According to GW (G0W0@PBE), cubic HfO₂ has a calculated minimum direct energy gap of 5.083 eV. In the lab, HfO2 (phase not stated) shows a smallest direct gap of 5.9 eV. According to HSE06@PBE, ferroelectric LiNbO₃ (R3c) (uniaxial strain ∥ [11̄00]: -1%) has a calculated minimum direct energy gap of 5.552 eV. Experiment gives unstrained LiNbO3 (R3c) a smallest direct gap of 4.12 eV (optical absorption). At the HSE06@PBE level, a sheet of HfZrSe4 (+2% biaxial strain in its plane) shows a calculated minimum direct energy gap of 1.523 eV. According to HSE06@PBE, β-Si3N4 (P63/m) (-2.4% biaxial strain in the (0001) plane, other dimensions held) has a calculated minimum direct energy gap of 5.907 eV. As measured, unstrained Si3N4 (cubic spinel, Fd-3m) has a band gap of 4.8 eV (powder, soft X-ray absorption and emission spectroscopy). According to HSE06@PBE, a two-dimensional (2D) nanosheet of GeSb₂Te₄ has a calculated minimum direct energy gap of 0.877 eV. At the HSE06 level, trigonal S (P3₂21) (under 1 GPa) shows a calculated minimum direct energy gap of 3.012 eV. According to HSEsol, tetragonal ScPO₄ (I4̄) (+0.8% (001) biaxial strain) has a calculated minimum direct energy gap of 6.778 eV. At the LAK level, orthorhombic TiSi₃O₈ (Cmmm) (constrained to the SnSi₃O₈ lattice) shows a calculated minimum direct energy gap of 2.241 eV. At the GW (G0W0@PBE) level, tetragonal HfGeO₄ (P4̄m2) shows a calculated minimum direct energy gap of 2.149 eV. According to SCAN, cubic indium fluoride InF₃ (Pm3̄m) has a calculated minimum direct energy gap of 5.325 eV. In the lab, InF3 (R-3c) shows a band gap of 8.2 eV. According to GW (G0W0@PBEsol), orthorhombic strontium titanium oxide SrTiO₃ (Amm2) (+1% (010) biaxial strain) has a calculated minimum direct energy gap of 4.140 eV. Experiment gives unstrained SrTiO3 (Pm-3m) a smallest direct gap of 3.85 eV (spectroscopic ellipsometry at room temperature). At the PBE0@PBE level, trigonal magnesium zinc oxide Mg₂ZnO₃ (P3̄m1) shows a calculated minimum direct energy gap of 4.907 eV.